Calculated properties

HSE06, as a correction to r2SCAN+rVV10 predicts that tetragonal FrCsS(101) in #129 has an ionisation energy by HSE06 of 3.11 eV and an electron affinity by HSE06 at the most stable face of 0.53 eV. HSE06, with the vacuum from r2SCAN+rVV10 predicts that monoclinic Nb$_{3}$VO$_{6}$(SO$_{4}$)$_{4}$(001) in #3 has an ionisation energy by HSE06 of 10.51 eV and an electron affinity by HSE06 at the most stable face of 7.76 eV. HSE06, as a correction to r2SCAN+rVV10 gives trigonal Zn(OH)F(0001) in #164 an ionisation energy by HSE06 of 9.73 eV and an electron affinity by HSE06 at the most stable face of 4.53 eV. HSE06, as a correction to r2SCAN+rVV10 predicts that orthorhombic SrGdCuSe$_{3}$(101) in #62 has an ionisation energy by HSE06 of 5.99 eV and an electron affinity by HSE06 at the most stable face of 4.12 eV. HSE06, with the vacuum from r2SCAN+rVV10 gives monoclinic VSbO$_{5}$(110) in #15 an ionisation energy by HSE06 of 10.78 eV and an electron affinity by HSE06 of 7.29 eV. HSE06, as a correction to r2SCAN+rVV10 predicts that rhombohedral AlSiSe(0001) in #166 (against: TiO2) has an ionisation energy by HSE06 of 5.25 eV and an electron affinity by HSE06 of 3.49 eV. HSE06, as a correction to r2SCAN+rVV10 predicts that hexagonal HgZn$_{6}$O$_{7}$(11$\bar{2}$0) in #173 has an ionisation energy by HSE06 of 6.87 eV and an electron affinity by HSE06 of 5.18 eV. HSE06, with the vacuum from r2SCAN+rVV10 gives rutile TiO$_{2}$(110) in #136 an ionisation energy by HSE06 of 8.31 eV and an electron affinity by HSE06 at the most stable face of 4.92 eV. When it is measured, the ionisation energy is 8 eV ((110) face). When TiO2 (rutile, P42/mnm) is measured, the electron affinity is 3.9 eV (approximate). HSE06, as a correction to r2SCAN gives monoclinic Ba$_{4}$Bi$_{2}$RhIrO$_{10}$(001) in #5 (remark: from the mean of two faces 0.7 eV apart) an ionisation energy by HSE06 of 2.78 eV and an electron affinity by HSE06 of 1.62 eV. HSE06, as a correction to r2SCAN+rVV10 gives monoclinic NaLi$_{5}$MgTe$_{4}$(001) in #11 an ionisation energy by HSE06 of 4.55 eV and an electron affinity by HSE06 of 1.38 eV. HSE06, as a correction to r2SCAN gives monoclinic La$_{4}$Si$_{2}$PO$_{8}$Cl(100) in #11 an ionisation energy by HSE06 of 4.39 eV and an electron affinity by HSE06 of 1.28 eV. HSE06, as a correction to r2SCAN+rVV10 gives the (0001) surface of Na2Ba2O3 in R-3m (remark: about 0.6 eV more on a face of like energy) an ionisation energy by HSE06 of 3.25 eV and an electron affinity by HSE06 of -0.92 eV. HSE06, as a correction to r2SCAN+rVV10 gives the (100) surface of W2PO8F in C2 an ionisation energy by HSE06 of 9.41 eV and an electron affinity by HSE06 at the most stable face of 6.59 eV. HSE06, as a correction to r2SCAN gives trigonal La$_{4}$Nd$_{2}$O$_{9}$(0001) in #164 (against: Si) (remark: about 0.4 eV less on a face of like energy; 4f levels left out) an ionisation energy by HSE06 of 6.38 eV and an electron affinity by HSE06 of 1.09 eV. HSE06, as a correction to r2SCAN+rVV10 gives tetragonal GeSi$_{2}$O$_{6}$(100) in #136 (against: GaAs) (remark: about 0.8 eV less on a face of like energy) an ionisation energy by HSE06 of 9.62 eV and an electron affinity by HSE06 of 3.67 eV. HSE06, as a correction to r2SCAN+rVV10 predicts that tetragonal LaBiOSe$_{2}$(001) in #129 has an ionisation energy by HSE06 of 5.79 eV and an electron affinity by HSE06 at the most stable face of 4.77 eV. HSE06, as a correction to r2SCAN+rVV10 gives the (101) surface of BiScO4 in P2/c (remark: about 1.3 eV less on a face of like energy) an ionisation energy by HSE06 of 8.01 eV and an electron affinity by HSE06 at the most stable face of 5.38 eV. HSE06, as a correction to r2SCAN+rVV10 gives wurtzite BeTe(10$\bar{1}$0) an ionisation energy by HSE06 of 5.54 eV and an electron affinity by HSE06 at the most stable face of 2.65 eV. HSE06, as a correction to r2SCAN+rVV10 predicts that a (010) slab of orthorhombic InO(OH) in #31 (remark: about 1.2 eV more on a face of like energy) has an ionisation energy by HSE06 of 6.24 eV and an electron affinity by HSE06 at the most stable face of 2.52 eV. HSE06, as a correction to r2SCAN+rVV10 gives the (001) surface of GaCl3 in Cmce (remark: about 0.4 eV more on a face of like energy) an ionisation energy by HSE06 of 8.76 eV and an electron affinity by HSE06 of 3.41 eV. HSE06, as a correction to r2SCAN+rVV10 gives ClF2Sc (100) in No. 65 (remark: about 0.8 eV less on a face of like energy) an ionisation energy by HSE06 of 10.03 eV and an electron affinity by HSE06 at the most stable face of 4.52 eV. HSE06, as a correction to r2SCAN+rVV10 predicts that monoclinic Gd$_{2}$MoO$_{6}$(42$\bar{1}$) has an ionisation energy by HSE06 of 7.01 eV and an electron affinity by HSE06 at the most stable face of 3.61 eV. HSE06, as a correction to r2SCAN+rVV10 gives the (111) surface of LuBiO4 in P21/c (remark: about 0.5 eV less on a face of like energy; a learned potential puts a cut that couldn't be used 0.32 J/m² lower) an ionisation energy by HSE06 of 7.51 eV and an electron affinity by HSE06 at the most stable face of 5.07 eV. HSE06, as a correction to r2SCAN+rVV10 predicts that monoclinic Ni$_{2}$V$_{4}$MoO$_{15}$(001) in #12 has an ionisation energy by HSE06 of 7.56 eV and an electron affinity by HSE06 of 4.03 eV.